DFT results

Task: estimate the r²SCAN+rVV10 result for Ti₂RbO₃N (P1̄, No. 2).
Answer: atomic volume 14.7 Å³/atom

When Hg2Eu (P6/mmm) is measured, the volume is 26.42 Å³/atom (diffraction).
Q: What does r2SCAN meta-GGA give for Hg₂Eu (P6/mmm, No. 191)?
A: The atomic volume is 26.6 Å³/atom.